DFT results

crystal, space group, case, method, remark, theoretical bandgap [eV], measured
CdZn3Se4, P-43m, +0.8% biaxial strain in the (001) plane, GGA-PBEsol, -, 0.92, "CdZn3Se4 (alloy, F-43m): band gap 2.46 eV (film, 15 K, photoluminescence)"
trigonal AlScN2, "P3m1, No. 156", "+3.6% uniaxial strain along [11-20], other dimensions held", vdW-DF2, -, 2.94, -
hexagonal WSTe, "P-6m2, No. 187", +1.2% uniaxial strain along [11-20], optB88-vdW, -, 0.00, -
tetragonal AgTlI2, "P4/mmm, No. 123", -, HSE, -, 1.15, -
monoclinic NbTaLi2O6, "C2, No. 5", -, HSEsol, -, 5.25, -
rhombohedral LuYO3, "R-3c, No. 167", -, GGA-PBE, -, 3.14, -
berndtite (SnS2), "P-3m1, No. 164", -, HSE06@PBE, -, 2.06, band gap 2.1 eV (n-type)
orthorhombic Ga5AsSb4, "Imm2, No. 44", -, GGA-PBEsol, -, 0.00, "GaAs0.2Sb0.8 (alloy, F-43m): band gap 0.68 eV (polycrystal, 300 K, optical)"
ZrGe2SiO8, C2/m, -, GGA-PBE, -, 2.54, -
trigonal GeSi3, "P3, No. 143", -, HSE06@PBE, -, 0.93, -
willemite-II Si3N4, "I-43d, No. 220", -, PBE+D3(BJ), -, 4.11, Si3N4 (amorphous): band gap 5.0 eV (approximate value)
tetragonal Mn2BaSb2, "I4/mmm, No. 139", +2.4% uniaxial strain along [110], DFT-LDA, not the ground state, 0.00, "unstrained Mn2BaSb2 (tetragonal ThCr2Si2-type, I4/mmm): band gap 0.41 eV (four-probe electrical resistivity)"
monoclinic Ga2Al2SbAs3, "Pm, No. 6", -, HSE06@PBE, -, 1.23, -
trigonal GaIn3Se2S2, "P3m1, No. 156", at 3 GPa, r²SCAN+rVV10, -, 1.08, -
hexagonal ZnGeN2, "P-6m2, No. 187", on the lattice of ZnSiN2, LDA (VWN), -, 0.00, unstrained ZnGeN2 (Pna21): band gap 3.2 eV
orthorhombic V3TiO8, "Cmmm, No. 65", -, GGA-PBEsol, -, 0.00, -
α-SnS, "Pnma, No. 62", -, r²SCAN+rVV10, -, 1.21, band gap 1.08 eV (orthorhombic)
2H-InCuO2, -, -, HSEsol, -, 1.65, -
tetragonal Ti2PbBaO6, "P4/mmm, No. 123", -, optB88-vdW, -, 1.84, -
orthorhombic TiZr2HfO8, "C222, No. 21", -1.6% uniaxial strain along [001], r²SCAN, -, 3.49, -
TlReS4, I41/amd, at 2 GPa, HSE06@PBE, -, 1.23, -
tetragonal PbSnCs4Cl12, "P4/mmm, No. 123", -, r²SCAN, -, 1.93, -
rhombohedral Zr3N, "R-3c, No. 167", -2.25% biaxial strain in the (0001) plane, r²SCAN, -, 0.00, -
GaAl3N4, P-43m, at 4 GPa, GW (G0W0 from PBE), -, 4.79, "Al0.75Ga0.25N (alloy, wurtzite, P63mc): band gap 5.25 eV (film, 300 K, deep-UV photoluminescence)"